Simulation summary

r2SCAN gives KSb<sub>2</sub> [C2/m, monoclinic] a mean K-site bond distance (CN = 9) of 3.805 angstrom.

LDA+SOC gives gray tin (Sn) a DOS within ~0.2 eV of E<sub>F</sub> of 0.082 states/eV per atom.

rev-vdW-DF2 gives MoS<sub>2</sub> [P2<sub>1</sub>/m, monoclinic] an average volume per atom of 18.1 Å³ per atom. As measured, MoS2 (R3m) has a volume of 17.68 Å³/atom (diffraction).

PBEsol gives hcp Ru [P6<sub>3</sub>/mmc, hexagonal] (at a pressure of 6 GPa) a DOS within ~0.2 eV of E<sub>F</sub> of 0.746 states/eV per atom and a ⟨v<sub>F</sub>⟩ of 7.155 10⁵ m/s.

PBEsol gives Co<sub>3</sub>IrGeSi<sub>3</sub> [R3, rhombohedral] (at a pressure of 4.5 GPa) a volume change of -1.809 %.

PET-OMat-S (machine-learned potential) predicts that B2 YMg has an average volume per atom of 27.4 Å³ per atom. In the lab, it shows a volume of 27.65 Å³/atom (diffraction).

PBEsol predicts that cubic PbCsCl<sub>3</sub> [Pm-3m, cubic] has a direction-averaged hole mass m<sub>h</sub> (harmonic mean) of 0.169 m0, a G<sub>VRH</sub> of 10.17 GPa, a polycrystalline Young's modulus (Hill) of 26.91 GPa, an elastic constant C<sub>11</sub> of 59.89 GPa and an elastic constant C<sub>12</sub> of 8.15 GPa. Experiment gives it a shear modulus of 5.67 GPa (cubic perovskite, single crystal, 323 K, isotropic Hill average from single-crystal elastic constants, ultrasonic pulse).

AM05 gives β-MnSe (remark: not the ground state) a magnetic moment of 2.46 Bohr magnetons per atom.

r2SCAN predicts that BaPbZr2O6 [I-42m] has a calculated E<sub>gap</sub> of 3.81 eV.

LDA (VWN) gives NiCu [P-6m2, hexagonal] (remark: doubtful) a DOS within ~0.2 eV of E<sub>F</sub> of 0.894 states/eV per atom and a maximum spin magnetic moment on a single atom of 0.000 μB.

BLYP gives Re<sub>2</sub>AuNaO<sub>8</sub> [I-4, tetragonal] (at a pressure of 1.5 GPa) an electron band mass of 0.77 m0.

PBEsol predicts that ordered Hf<sub>0.5</sub>Ti<sub>0.5</sub>C [Pmmn, orthorhombic] has a density of 9.348 g cm⁻³, a mean nearest-neighbour (NN) spacing of 2.194 angstrom, a unit cell dimension a of 3.154 angstrom, a b-axis lattice constant of 4.477 angstrom, a c of 6.299 angstrom and a mean C-site bond distance (CN = 9) of 2.519 angstrom.

EAM (force field) predicts that Pt<sub>6</sub>Co<sub>5</sub>Fe [Cmmm, orthorhombic] ((001)-plane biaxial strain: -1.5%) has a ΔE vs. the undeformed cell of 5.479 meV atom⁻¹ and an avg. in-plane stress (+ = tension) of -4.502 GPa.

PBE+D3(BJ) predicts that VMo<sub>2</sub>WS<sub>8</sub> [Pmm2, orthorhombic] ((100) plane strained biaxially by -2.25%, remaining dimensions unchanged) has a mean nearest-neighbour (NN) spacing of 2.361 angstrom, a shortest S–X distance (X in the first shell) of 2.333 angstrom and a longest S–X distance (X = first-shell neighbor) of 2.399 angstrom.

r²SCAN+D3(BJ) gives ZnGeAs<sub>2</sub> [P-4m2, tetragonal] (remark: doubtful: it includes the strain energy of another functional's geometry) a formation energy per atom of -0.17 eV/atom. Experiment gives ZnGeAs2 (I-42d) a formation enthalpy of -73.2 kJ/mol, or -0.19 eV/atom.

PBEsol predicts that spinel Y2CdS4 [Fd-3m] (-1.5% biaxial strain in the (001) plane) has a direction-averaged hole mass m<sub>h</sub> (harmonic mean) of 0.498 m0, a ΔE vs. the undeformed cell of 2.556 meV atom⁻¹ and an avg. in-plane stress (+ = tension) of -1.122 GPa.

PBE+D3(BJ) predicts that Mo4Se3Te5 [Pm] has a unit cell dimension a of 6.221 angstrom, a b-axis lattice constant of 3.374 angstrom, a c of 13.13 angstrom, a density of 7.627 g cm⁻³, a mean nearest-neighbour (NN) spacing of 2.621 angstrom and a β (conventional cell) of 96.21 degrees.

PBE predicts that NbCrO<sub>4</sub> [Cmmm, orthorhombic] (uniaxially strained by +2.25% along [010]) has a unit cell dimension a of 6.518 angstrom, a b-axis lattice constant of 6.779 angstrom, a c of 3.035 angstrom, a density of 5.173 g cm⁻³, a mean nearest-neighbour (NN) spacing of 1.993 angstrom and a shortest Nb–X distance (X in the first shell) of 1.989 angstrom.

LDA predicts that Ni<sub>3</sub>PdSi<sub>4</sub> [Pm, monoclinic] ((001)-plane biaxial strain: +2%) has an average volume per atom of 12.5 Å³ per atom.

PET-OMAD-S (machine-learned potential) predicts that L10 AlTi has a formation energy per atom of -0.41 eV/atom. Experiment gives it a formation enthalpy of -72.7 kJ/mol.

PBE predicts that HfNbO4 [I41/a, #88] (remark: doubtful) has a DOS within ~0.4 eV of E<sub>F</sub> of 0.631 states/eV per atom.

PBEsol predicts that ordered Ge<sub>0.5</sub>Si<sub>0.5</sub>O<sub>2</sub> [Cmmm, orthorhombic] ((001)-plane biaxial strain: +2%) has a longest O–X distance (X = first-shell neighbor) of 1.977 angstrom and an out-of-plane strain ε<sub>⊥</sub> for the (001) orientation of -1.064 %.

PBE predicts that V<sub>2</sub>Ti<sub>2</sub>Si<sub>3</sub>Ge [Pm, monoclinic] (uniaxially strained by +2% along [010]) has a DOS within ~0.2 eV of E<sub>F</sub> of 0.750 states/eV per atom, a ΔE vs. the undeformed cell of 2.821 meV atom⁻¹ and a σ (uniaxial, tension positive) of 3.140 GPa.

MACE-MPA-0 (machine-learned potential) predicts that PtPd3Si4 [Amm2] has a bulk elastic modulus of 161 GPa.